First-principles data

Ag1 Br4 H2 Rb1 in #23, (0 1 0) slab, film thickness 4.0 Å by LDA -> EA 2.35 eV
wurtz-stannite Cu2HgSiS4, Au substitutional on Hg (Au_Hg), 1 out of 4 by PBEsol -> calculated largest energy gap near the Fermi level 0.627 eV, calculated occupied-unoccupied gap 0.000 eV
Cr2Pd2Ag3Au in Fmmm by SevenNet-l3i5 (machine-learned potential) (remark: doubtful: it relaxed to a cell whose proportions differ from the given one's by over 8%) -> formation energy from the elements 0.12 eV atom⁻¹
PdNiGe2 in P21/m, (010) surface, 3.5 Å film by HISS -> workfunction 5.23 eV
Pd1 Pt5 Yb2 in #139 by PET-OMat-S (machine-learned potential) -> V/N 17.0 A^3/atom
RuPt in R-3m, neutral Pt vacancy, 32-atom cell, Pt-rich by PET-OMat-S (machine-learned potential) -> formation energy 1.61 eV
ordered LaSe0.5S0.5Te2 in #38, sheet, 1-layer-thick film by rVV10 (remark: doubtful: the differences between the cells may be largely numerical noise or rounding) -> workfunction 5.06 eV
ZnSiPAs in I212121 by r²SCANh -> calculated largest energy gap near the Fermi level 1.869 eV, calculated occupied-unoccupied gap 1.869 eV
As1 C6 P2 Se3 Zr12 in #189 by r²SCAN+SOC -> density of states within about 0.4 eV of the Fermi energy 0.344 states/eV per atom, E_mix (ref. Zr4C2PSe and Zr4C2AsSe, both P-6m2) 1.979 meV per atom
In3Al2AsSb4 in C2 by r2SCAN -> hole effective mass (harmonic mean over directions) 0.113 m0
Ag3 Se4 Sn1 in #42 by HSE06 -> calculated VBM–CBM gap 0.00 eV
F6 Pd1 Zn1 in #148, (11-20) slab, film thickness 12.5 Å by HSE06 -> ionization energy 10.26 eV
Pt1 Sn6 Sr2 in #164, (0001) slab, film thickness 18.0 Å by LDA (remark: doubtful: the cells may differ in a second way, such as a distortion that only some of them made, so their differences needn't come from the stated change) -> workfunction 4.59 eV
Bi2Se2Te in Immm by PBEsol -> V/N 33.3 A^3/atom; vs lab value: Bi2Se2Te (R-3m): volume 29.43 Å³/atom (diffraction)
layered antiperovskite Li7O2Br3 in I4/mmm, neutral O vacancy, 24-atom cell, from the pure elements by r²SCAN+D3(BJ)-ATM -> formation energy 7.12 eV
Al1 B1 N1 P1 in #156, (11-20) slab, film thickness 9.5 Å by PET-OMat-S+D3(BJ) (machine-learned potential) -> surface energy 1.66 J/m2